Calculated properties

G0W0@r2SCAN, before the exciton gives TlSbO3 in #148 a computed band gap by G0W0, before the exciton of 4.03 eV. vdW-DF-cx predicts that calcium monocarbide in #12 has a formation energy of -0.06 eV/atom. r2SCAN meta-GGA gives AuRh2 in #164 a formation energy of 0.13 eV/atom. r2SCAN meta-GGA gives SnV2C MAX phase a volume of 13.6 Å³/atom. r2SCAN+rVV10 gives Chevrel-phase Mo6NdS8 (wavelength: 633, thickness: 10) a least plasma energy over polarisations of 1.09 eV, a ratio of the second-greatest to the greatest of the three principal plasma energies of 0.53, a reflectance at 633 nm of 45 %, a plasmonic quality −ε1/ε2 at 633 nm of 0.00, a lightness L* of 72 and a redness a* of -1. r2SCAN+rVV10 predicts that Ti3Sn in Pm-3m has a volume of 18.2 Å³/atom. r2SCAN meta-GGA gives AlMn5 in #65 a formation energy of -0.10 eV/atom. r2SCAN+rVV10 gives trirutile zinc tantalate a net magnetic moment of 0.00 μB/atom. r2SCAN meta-GGA predicts that Y5Ge4 in #64 has a net magnetic moment of 0.00 μB/atom. r2SCAN meta-GGA gives hafnon (hafnium silicate) a lattice thermal conductivity along a at 300 K by the Boltzmann equation in r2SCAN of 19.34 W/(m K), a lattice thermal conductivity along b at 300 K by the Boltzmann equation in r2SCAN of 19.34 W/(m K), a lattice thermal conductivity along c at 300 K by the Boltzmann equation in r2SCAN of 22.16 W/(m K), a free path beyond which half of the heat is carried at 300 K by the Boltzmann equation in r2SCAN of 88.9 nm, a mean lattice thermal conductivity with one isotope of each element at 300 K by the Boltzmann equation in r2SCAN of 20.42 W/(m K) and a share of the heat-carrying phonons' scattering that is by four-phonon collisions at 300 K by the Boltzmann equation in r2SCAN of 3.3 %. In experiments on it, the thermal conductivity is 13.3 W/(m K) (polycrystal, 97.6% dense, 303 K, laser flash and hot disk) and the thermal conductivity is 11 W/(m K) (polycrystal, 295 K). r2SCAN meta-GGA predicts that Bi2O2(SO4) in C2/c has a computed band gap of 3.34 eV. r2SCAN+rVV10 gives Li2GeTe3 in #36 a density of 4.31 g/cm³, an energy above competing phases of 38 meV/atom and a cohesive energy of 3.05 eV/atom. r2SCAN meta-GGA predicts that ordered Hf0.5Zr0.5C in #123 has a bulk modulus of 238 GPa. Boltzmann equation in r2SCAN predicts that orthorhombic zinc monoarsenide (temperature: 300, grain: 1) has a mean lattice thermal conductivity at 300 K by the Boltzmann equation in r2SCAN of 3.29 W/(m K), a lattice thermal conductivity in its worst direction at 300 K by the Boltzmann equation in r2SCAN of 2.85 W/(m K), a ratio of the best direction's lattice thermal conductivity to the worst's at 300 K by the Boltzmann equation in r2SCAN of 1.24, a mean width of the phonons, as a share of their frequency, at 300 K by the Boltzmann equation in r2SCAN of 3.91 %, a share of the lattice thermal conductivity that is tunnelling between modes at 300 K by the Boltzmann equation in r2SCAN of 6.25 % and a mean lattice thermal conductivity in grains of 1 nm at 300 K by the Boltzmann equation in r2SCAN of 0.428 W/(m K). Experimentally, it has a thermal conductivity of 2 W/(m K) (295 K, total conductivity measured at 2-400 K). Boltzmann equation in r2SCAN+rVV10 predicts that ordered CdTe0.25Se0.25S0.5 in #82 (temperature: 300) has a mean lattice thermal conductivity in r2SCAN with dispersion forces at 300 K of 4.07 W/(m K), a lattice thermal conductivity in its worst direction at 300 K by the Boltzmann equation in r2SCAN of 3.97 W/(m K), a ratio of the best direction's lattice thermal conductivity to the worst's at 300 K by the Boltzmann equation in r2SCAN of 1.04, a mean width of the phonons, as a share of their frequency, at 300 K by the Boltzmann equation in r2SCAN of 2.11 % and a share of the lattice thermal conductivity that is tunnelling between modes at 300 K by the Boltzmann equation in r2SCAN of 2.14 %. r2SCAN+U gives Fe2Ba3O5 in #71 (remark: without scattering by spins) a lattice thermal conductivity along a at 300 K by the Boltzmann equation in r2SCAN+U of 3.47 W/(m K), a lattice thermal conductivity along b at 300 K by the Boltzmann equation in r2SCAN+U of 4.75 W/(m K), a lattice thermal conductivity along c at 300 K by the Boltzmann equation in r2SCAN+U of 3.68 W/(m K), a lattice thermal conductivity in its best direction at 300 K by the Boltzmann equation in r2SCAN+U of 4.75 W/(m K) and a mean lattice thermal conductivity with one isotope of each element at 300 K by the Boltzmann equation in r2SCAN+U of 3.97 W/(m K). r2SCAN+U predicts that copper germanate in #148 has a bulk modulus of 74 GPa. As measured, CuGeO3 (Pmma) has a bulk modulus of 40 GPa. r2SCAN meta-GGA gives RuCsSe2 in #15 a formation energy of -0.73 eV/atom. Boltzmann equation in the hybrid HSE06 gives zinc blende gallium phosphide in #216 a share of the lattice thermal conductivity that is tunnelling between modes at 300 K by the Boltzmann equation in HSE06 of 0.38 %, a ratio of the best direction's lattice thermal conductivity to the worst's at 300 K by the Boltzmann equation in HSE06 of 1.00, a lattice thermal conductivity in its worst direction at 300 K by the Boltzmann equation in HSE06 of 106.38 W/(m K), a mean width of the phonons, as a share of their frequency, in HSE06 at 300 K of 0.6 % and a mean lattice thermal conductivity in HSE06 at 300 K of 106.38 W/(m K). Experimentally, it has a thermal conductivity of 77 W/(m K) (300 K, handbook value). HSE06 hybrid DFT predicts that barium metaniobate in #20 has a formation energy of -2.95 eV/atom. HSE06+D3 predicts that CdSr2As2 in #36 has a computed least direct gap of 1.40 eV, a computed band gap with spin-orbit coupling of 1.33 eV, a density of 5.34 g/cm³ and an energy above competing phases of -57 meV/atom. r2SCAN meta-GGA gives ordered Mg0.5Hg0.5Te in #160 a density of 5.77 g/cm³, an energy above competing phases of 11 meV/atom and a cohesive energy of 2.30 eV/atom. r2SCAN meta-GGA predicts that AlSm3S6 in #36 (remark: 4f moments left out) has a net magnetic moment of 0.00 μB/atom. r2SCAN meta-GGA predicts that a niobium diarsenide(20-1) slab in #12 has a work function of 4.99 eV.